DFT results

Crystal & Space group & System & Method & Remark & Result & observed \\
\hline
trigonal CN3Nb2Ta2 & P3m1, trigonal & - & PBEsol & - & elastic constant C33 778.8 GPa; elastic constant C44 229.2 GPa; νH 0.238; polycrystalline longitudinal sound velocity 7.287 km s⁻¹; shear sound speed (polycrystalline) 4.275 km s⁻¹; Debye temperature (elastic) 637.4 K & - \\
monoclinic SSe4Sn3Te & Cm, monoclinic & - & optB88-vdW & - & V/N 27 Å^3/atom & - \\
rhombohedral AgBiCl6CuK & R3, rhombohedral & - & r²SCAN & - & heat of formation -1.2 eV/atom & - \\
monoclinic MgSe6Sr5 & C2/m, monoclinic & - & PBEsol & - & direction-averaged hole mass mh (harmonic mean) 0.393 m_e; Hill-averaged shear modulus GH 28.80 GPa; Young's modulus (Voigt–Reuss–Hill average) 71.77 GPa; highest zone-center phonon frequency of the computed cell 187.0 cm⁻¹; νH 0.246; polycrystalline longitudinal sound velocity 4.314 km s⁻¹ & - \\
monoclinic CdGeI4 & P2/m, monoclinic & - & RS-DDH+SOC & - & computed band-gap energy 2.5 eV & - \\
hexagonal CoGeN2 & P63/mmc, hexagonal & - & HSE06 & without LO-TO splitting & highest phonon wavenumber at q = 0 (without LO–TO splitting) 756 cm⁻¹ & - \\
MnAl5 & P-62m & +1.5% biaxial strain in the (0001) plane, other dimensions held & LDA & - & strain energy per atom 6.033 meV atom⁻¹; half-trace of the in-plane stress tensor (compression negative) 4.397 GPa & - \\
monoclinic I & P2/c, monoclinic & +2% biaxial (001) strain at constant perpendicular cell length & DD-r²SCANH & - & computed band-gap energy 1.4 eV & unstrained I (Cmce): band gap 1.3 eV \\